| Crystal | Symmetry | Case | expt. | Functional | Remark | Result |
|---|---|---|---|---|---|---|
| tetragonal FrSr2F5 | I4/mmm, No. 139 | - | - | PET-MAD-S 1.6 (machine-learned potential) | - | lowest zone-center optical phonon frequency (negative if imaginary) -39.70 1/cm |
| orthorhombic SnSO | P21212, No. 18 | on the lattice of PbSO | - | HSE06 hybrid DFT | doubtful | calculated band gap 0.22 eV |
| tetragonal ordered InP0.2As0.8 | I-4m2, No. 119 | - | - | TPSSh | - | calculated band gap 0.33 eV |
| orthorhombic barium indium oxide (Ba2In2O5) | Ima2, No. 46 | +2% biaxial strain in the (001) plane, other dimensions held | Ba2In2O5 (Ima2): optical gap = 2.94 eV (at an unstated temperature, by diffuse reflectance spectroscopy, on a polycrystal) | DD-PBE0+SOC | - | calculated direct band gap 2.668 eV |
| tetragonal Na2LiGaI4 | I4/mmm, No. 139 | - | - | DFT-LDA | - | cell volume per atom 29.6 Å^3/atom |
| tetragonal Ti2ZrNi4Sb4 | I-42m, No. 121 | - | - | HSE06 hybrid DFT | - | formation energy from the elements -0.71 eV per atom |
| cubic Rh7Pt | Fm-3m, No. 225 | - | - | LDA+SOC | - | DOS within ~0.2 eV of EF 1.414 states/eV per atom |
| tetragonal Pb2SnGeP4 | I-4, No. 82 | - | - | r2SCAN meta-GGA | - | lowest zone-center optical phonon frequency (negative if imaginary) 42.36 1/cm |
| tetragonal AgCuIn2Te4 | I-42m, No. 121 | - | - | PET-OMat-S (machine-learned potential) | - | lowest zone-center optical phonon frequency (negative if imaginary) 36.31 1/cm |
| tetragonal Ag2CuRu | P4mm, No. 99 | - | - | r2SCAN meta-GGA | - | formation energy from the elements 0.33 eV per atom |
| La3As2Bi | P-3m1 | on the lattice of Y3As2Bi | - | DFT (PBEsol) | without LO-TO splitting | highest Γ-point phonon frequency 207 1/cm |
| cubic Nb6PtSn | Pm-3, No. 200 | - | - | PET-MAD-S 1.6 (machine-learned potential) | - | cell volume per atom 18.0 Å^3/atom |
| monoclinic ordered Al0.75In0.25P | Cm, No. 8 | - | - | PET-OMAD-S (machine-learned potential) | - | bulk modulus 78 GPa |
| tetragonal Li2InGaSe4 | I-4, No. 82 | +1% uniaxial strain along [001] | - | DD-r2SCANH | - | calculated band gap 3.43 eV |
| trigonal Ti3S2Se4 | P3m1, No. 156 | +1% biaxial strain in the (0001) plane, other dimensions held | - | optB88-vdW | - | DOS within ~0.2 eV of EF 0.244 states/eV per atom; strain energy 1.900 meV per atom; average in-plane stress (tensile positive) 1.442 GPa |
| trigonal ordered Ga0.625In0.375N | P3m1, No. 156 | - | - | HSE06 hybrid DFT | - | calculated band gap 1.44 eV |
| rhombohedral Nb2Ru3Co | R-3m, No. 166 | on the lattice of Nb2Fe3Co | - | r2SCAN-L | - | calculated band gap 0.00 eV |
| tetragonal Ir2InSn | P4/mmm, No. 123 | - | - | HSE06 hybrid DFT | - | bulk modulus 205 GPa |
| Al4NPAs2 | P-42m | +2% biaxial strain in the (001) plane, other dimensions held | - | PET-MAD-S 1.6 (machine-learned potential) | without LO-TO splitting | highest Γ-point phonon frequency 476 1/cm |
| tetragonal SrZn2P2 | I4/mmm, No. 139 | - | - | HSE06 hybrid DFT | - | formation energy from the elements -0.70 eV per atom |
| tetragonal Ti2PdNiZn2In2 | P-4m2, No. 115 | - | - | DFT-LDA | - | formation energy from the elements -0.32 eV per atom |
| 1T-vanadium(IV) selenide | P-3m1, No. 164 | +1.5% shear strain between [1-100] and [11-20] | - | r2SCAN+D3(BJ) | - | magnetic moment 0.36 μB per atom |
| trigonal YBiO2S | P3m1, No. 156 | - | - | DFT (PBEsol) | - | formation energy from the elements -2.13 eV per atom |
| tetragonal CsIn2NbTe4 | I-42m, No. 121 | - | - | DFT (PBEsol) | - | second-order elastic constant C33 22.66 GPa; second-order elastic constant C44 4.15 GPa; maximum zone-centre phonon frequency ω_max of the modelled cell 266.5 1/cm; Poisson's ratio (Voigt–Reuss–Hill average) 0.347; longitudinal sound speed in the polycrystalline material 2.123 km/s; polycrystalline shear wave velocity 1.027 km/s |